Within PBEsol+U+SOC, MnS6F2 (No. 12) (spins alternating (110) planes) is found to have a largest spin moment on one atom of 4.639 μB and a largest orbital moment on one atom, in size of 0.001 μB.

Within HSE06, PuPd2Si2 (No. 139) (remark: doubtful: the result may have an error that comes from the set-up or the analysis) is found to have a largest spin moment on one atom of 4.831 μB.

Experiment gives NiMoO4 (C2/m) an ordered moment of 1.62 μB (for Ni, 1.5 K, neutron powder diffraction). Within PBEsol, wolframite-type NiMoO4 (P2/c) is found to have a largest spin moment on one atom of 1.456 μB.

Within HSE06, Mn2IrO4 (Imma) (Imma order with 46% unlike pairs) (remark: not the ground state) is found to have a largest spin moment on one atom of 4.412 μB.

NaNdO2 (R-3m) (at 6 GPa) was studied in r²SCAN (remark: doubtful: the cells may be in different spin or electronic states, so their differences needn't come from the stated change), where its largest spin moment on one atom equals 2.697 μB.

Within HSE06+D3(BJ), 1T-Gd2CCl2 is found to have a largest spin moment on one atom of 7.011 μB.

Within LAK, La3FeO6 (No. 36) (spins alternating (001) planes) is found to have a largest spin moment on one atom of 3.952 μB.

Within PBE+U, Eu3Hf2S7 (No. 66) is found to have a largest spin moment on one atom of 6.740 μB.

Within HSE06, SbNiF6 (No. 148) (at 1.5 GPa) is found to have a largest spin moment on one atom of 1.738 μB.

Mn2RhSe4 (No. 12) (spins parallel) was studied in N12 (remark: doubtful: it relaxed to a cell whose proportions differ from the given one's by over 8%), where its largest spin moment on one atom equals 1.355 μB.

NiRuF6 (No. 149) was studied in HSE06, where its largest spin moment on one atom equals 1.803 μB.

Within r²SCAN, SrRuFeO6 (P-31c) is found to have a largest spin moment on one atom of 2.494 μB.

Within r²SCAN, Zr2V2S7Se (No. 8) (on the lattice of Zr2Sn2S7Se) is found to have a largest spin moment on one atom of 1.461 μB.

Within BEEF-vdW, Na2NiPbO4 (No. 10) is found to have a largest spin moment on one atom of 1.545 μB.

Within LDA, ErOF (R-3m) (+2% biaxial strain in the (0001) plane) is found to have a largest spin moment on one atom of 2.849 μB.

Within r²SCAN, K2CuC2O6 (Fdd2) (at 6 GPa) is found to have a largest spin moment on one atom of 0.667 μB.